Simulation summary

compound, space group, case, theory, remark, result, experiment
CoPt3Cu2, P3m1, -, PBE, -, density of states within about 0.4 eV of the Fermi energy 0.787 states/eV per atom; electron spin polarization in an energy window around EF -34.26 %; maximum site-projected spin moment 1.887 μ_B, -
AgNO3, R3c, "neutral N vacancy, 40-atom cell, from the pure elements", PET-OMat-S+D3(BJ) (machine-learned potential), -, formation enthalpy 2.61 eV, -
CoNi3Si8, "Pm-3m, cubic", "neutral native cobalt interstitial, supercell size: 24 atoms, reference: pure elements", LDA, doubtful: it includes the strain energy of another functional's geometry, formation enthalpy -0.18 eV, -
TiTaAl2, "Cmmm, orthorhombic", "zirconium-on-tantalum substitution, 1/9 substitution", PBEsol, -, density of states within about 0.4 eV of the Fermi energy 0.640 states/eV per atom, -
Y3Au2, -, "(100)-oriented film, thickness ≈ 8 Å, Ag substituted for the outermost Au", PBE, -, density of states within about 0.2 eV of the Fermi energy 1.226 states/eV per atom, -
Zr2CN, "P4/nmm, tetragonal", "(100) facet, 9.8 Å thin film", LDA, -, work function φ 3.30 eV, -
thortveitite (scandium pyrosilicate), -, "magnesium-on-scandium substitution, x_Mg = 16.7%", PBE, -, total magnetic moment per cell 0.999 μ_B; maximum site-projected spin moment 0.217 μ_B, -
GeHf2N4, "P2_1/m, monoclinic", -, PET-MAD-S 1.6+D3(BJ) (machine-learned potential), -, Γ-point frequency of the computational cell's topmost phonon branch 910.0 cm⁻¹, -
calcium diantimonide, "P2_1/m, monoclinic", "neutral antimony vacancy defect (8-fold site), 24-site supercell", r²SCAN, -, density of states within about 0.4 eV of the Fermi energy 0.256 states/eV per atom, -
ZnBi2O6, "P4_2/mnm, tetragonal", "(001) facet, 19.9 Å thin film", PBE, -, work function φ 6.75 eV, -
ScAl2In3N6, "C2/m, monoclinic", -, PBEsol, -, ΔEf -0.63 eV atom⁻¹, -
CaCd3F8, "Pm-3m, cubic", -, PET-OMat-S (machine-learned potential), -, CaF2–CdF2 mixing energy (Fm-3m endmembers as reference) 0.675 meV atom⁻¹, -
CuPt-ordered In2AsSb, R3m, "Sn substituting for Sb, 1 in 7", PBEsol, -, substitutional energy 0.71 eV, -
ZrTiN2, R-3m, -, r²SCAN, -, ΔEf -1.89 eV atom⁻¹, -
Ag2CuAl, "P3m1, trigonal", -, PBE, -, calculated VBM–CBM gap 0.00 eV, -
NbW2Mo2, "Fmmm, orthorhombic", -, MACE-MPA-0 (machine-learned potential), -, ΔEf -0.04 eV atom⁻¹, -
CaB2C2, "I4/mcm, tetragonal", -, PBE, -, lattice parameter a 5.365 Å; unit-cell parameter c 7.440 Å; crystal density 2.659 g/cm3; mean nearest-neighbor separation 1.774 Å; avg. distance from Ca to its 16 NNs 2.766 Å, "a = 5.373, c = 7.415 Å (X-ray powder diffraction)"
In2AlAs2Sb, "P3m1, trigonal", -, PET-MAD-S 1.6+D3(BJ) (machine-learned potential), -, ΔEf -0.33 eV atom⁻¹, -
Mg2ZnO3, "P-3m1, trigonal", "antimony-on-zinc substitution, 1/6 substitution", r2SCAN+D3(BJ)-ATM, doubtful: it includes the strain energy of another functional's geometry, substitutional energy 4.18 eV, -
In4Te2SeS, "Cm, monoclinic", -, PBEsol+D3, doubtful: the gap is so narrow that the bands may be crossed or inverted, calculated VBM–CBM gap 0.12 eV, -
HfTaNb2N4, "P3m1, trigonal", -, PBE, -, lattice parameter a 3.015 Å; unit-cell parameter c 11.14 Å; crystal density 11.38 g/cm3; mean nearest-neighbor separation 2.215 Å; minimum nearest-neighbour distance 2.195 Å, -
TiTaSi2, Immm, "(100) surface, 5.4 Å film", WC, -, work function φ 4.19 eV, -
AlScGaN3, "I4mm, tetragonal", "(110) facet, 6.5 Å thin film", PBEsol, -, electron affinity χ 2.68 eV, -
FeNiB, "Ima2, orthorhombic", "(010) facet, 7.5 Å thin film", PET-OMat-S (machine-learned potential), -, specific surface energy 2.86 J/m^2, -
TiAu2, "I4/mmm, tetragonal", -, PBE, -, total magnetic moment per atom 0.11 μB per atom, -
beta-YDS, "C2/m, monoclinic", "gallium-on-silicon substitution, x_Ga = 25%", PBEsol, -, total magnetic moment per cell 0.999 μ_B; maximum site-projected spin moment 0.335 μ_B, -
In6P2As3Sb, "Cm, monoclinic", -, PET-MAD-S 1.6 (machine-learned potential), -, volume per atom 28.4 Å^3/atom, -
BiSbSeTe2, Pm, "sheet, 1 layer", rev-vdW-DF2, doubtful, electron affinity χ 4.67 eV, -
In4AlSb5, Cm, "(010) surface, 4.6 Å film", vdW-DF-C09, -, electron affinity χ 3.59 eV, -
antimony tritelluride, "Pnma, orthorhombic", -, PBE+D3(BJ), -, electron effective mass 0.09 m0, -
TaW2MoSe8, "Pmm2, orthorhombic", -, PBE+D3(BJ), -, lattice parameter a 3.319 Å; cell parameter along the b axis 12.66 Å; unit-cell parameter c 5.751 Å, -
Pt4SeS7, -, "Cl substituting for S (site 1 of 3) in a sheet, 1 in 21", PBE, -, lattice parameter a 7.192 Å; thickness t measured between outermost atomic centres 2.951 Å; mean dopant-site bond length (CN = 3) 2.601 Å; change in the in-plane area per atom 0.187 %, -